First-principles data

[DFT (r2SCAN)] Sr2Ca3Zn2 (C2/m): resistivity times mean free path along worst axis = 53.5 ×10⁻¹⁶ Ω m², spin polarisation of current = -6 %
[DFT (r2SCAN)] MgNi2Sn (Fm-3m): volume = 14.2 Å³ per atom [measured: volume 14.17 Å³/atom (diffraction)]
[DFT (r2SCAN)] CsNa2VO4 (I-42m): hole mass (in the ab plane) = 2.1 m_e, hole mass (along c) = 4.0 m_e
[hybrid DFT (HSE06)] CsMoO2(PO4) (Fddd): calculated least direct gap = 4.38 eV, calculated band gap with spin-orbit coupling = 4.32 eV
[DFT (r2SCAN)] BaPdSi (P213): reflectance (450 nm) = 49 %, reflectance (550 nm) = 52 %, reflectance (633 nm) = 48 %, reflectance (650 nm) = 47 %
[DFT (r2SCAN)] Pt8Zn2Sb (C2/m): plasma frequency = 3.54 eV, rms Fermi velocity = 3.37 ×10⁵ m/s, resistivity times mean free path = 15.1 ×10⁻¹⁶ Ω m², lowest plasma frequency = 3.27 eV, highest plasma frequency = 3.99 eV, resistivity times mean free path along best axis = 12.7 ×10⁻¹⁶ Ω m²
[hybrid DFT (HSE06)] SrCoF4 (I4/mcm): calculated least direct gap = 4.98 eV
[DFT (r2SCAN)] YRhIn4 (Cmcm): interband ε2 (0.5 eV) = 57, interband ε2 (0.75 eV) = 40, interband ε2 (1 eV) = 31, interband ε2 (1.25 eV) = 31, interband ε2 (1.5 eV) = 29, interband ε2 (2 eV) = 23